We ran PBEsol on triclinic Be2SnPbPAs3 (P1) and found that its electronic DOS in a window of about ±0.2 eV centered on the Fermi energy is 0.031 states/eV per atom.
We ran SOGGA on trigonal GaB2NP2 (P3m1) and found that its mean atomic volume is 11.6 A^3/atom.
We ran r2SCAN on cubic MgTi2O4 (Fd-3m) and found that its lattice parameter a is 8.462 angstrom, its ρ is 4.035 g/cm³, its avg. NN distance rNN is 1.979 angstrom, its shortest Ti nearest-neighbour distance is 2.050 angstrom and its longest Ti–neighbour distance in the first coordination sphere is 2.050 angstrom. In experiments on MgTi2O4 (Fd-3m), a = 8.474 Å (spinel, powder) and the density is 4.05 g/cm³ (spinel, pycnometry).
We ran PBEsol on cubic Fe6Ga2N (Fm-3m) and found that its formation energy from the elements is -0.22 eV/atom.
We ran SevenNet-0 (machine-learned potential) on rhombohedral MgGa2Se4 (R3m) and found that its mean atomic volume is 23.5 A^3/atom.
When Kr (Fm-3m) is calculated with r2SCAN+D3(BJ)-ATM+SOC, the energy with respect to the hexagonal close-packed structure is 0.01 meV per atom.
When monoclinic PbRuO3 (P2_1/m) (4 GPa) is calculated with MACE-MPA-0+D3(BJ) (machine-learned potential) (remark: doubtful: it relaxed to a cell whose proportions differ from the given one's by over 8%), the mean atomic volume is 12.9 A^3/atom.
When hexagonal BaZnIn (P6_3/mmc) is calculated with r2SCAN, the electronic DOS in a window of about ±0.4 eV centered on the Fermi energy is 0.501 states/eV per atom and the ΔE relative to C2/m is 5.81 meV per atom.
We ran r2SCAN on monoclinic Cd2Sn2SiO8 (C2/m) (2.5 GPa) and found that its lattice parameter a is 12.62 angstrom, its b lattice parameter is 3.100 angstrom, its unit cell dimension c is 10.02 angstrom, its ρ is 6.279 g/cm³, its avg. NN distance rNN is 1.942 angstrom and its shortest Sn nearest-neighbour distance is 1.963 angstrom.
When tetragonal YSc4Ir5 (P4/mmm) is calculated with MACE-MPA-0 (machine-learned potential), the formation energy from the elements is -0.96 eV/atom.
When monoclinic C7H5IO2 (P2_1) (4.5 GPa) is calculated with r2SCAN+rVV10+SOC, the mean atomic volume is 9.7 A^3/atom. In experiments on C7H5IO2 (P21) at ambient pressure, the volume is 11.98 Å³/atom (153 K, diffraction).
When W2GaC (P63/mmc) is calculated with MS0, the mean atomic volume is 13.1 A^3/atom.